Calculated properties

- calcite-type ScBO3 (space group R-3c): DFT (r2SCAN) volume per atom 10.1 Å³ per atom; vs observed: volume 9.93 Å³/atom (diffraction)
- Ti5Ru (space group Cmmm): MACE-MPA-0 (machine-learned potential) volume per atom 16.1 Å³ per atom
- MgAg2SnS4 (space group P-42m): rVV10 volume per atom 24.5 Å³ per atom
- AuGaS2 (space group Cc): DFT (LDA) volume per atom 20.1 Å³ per atom
- Cu2TeBr6 (space group R-3), -2.4% uniaxial strain along [1-100]: r2SCAN+D3(BJ) volume per atom 27.7 Å³ per atom
- RbTaF3 (space group Pm-3m), (001) plane strained biaxially by -1.5%: DFT (PBEsol) volume per atom 15.5 Å³ per atom
- AgAuICl (space group Cm): DFT (PBEsol) volume per atom 32.8 Å³ per atom
- CrB2 (space group R-3m): PET-OMat-S (machine-learned potential) volume per atom 7.9 Å³ per atom; vs observed: CrB2 (P6/mmm): volume 7.82 Å³/atom (diffraction)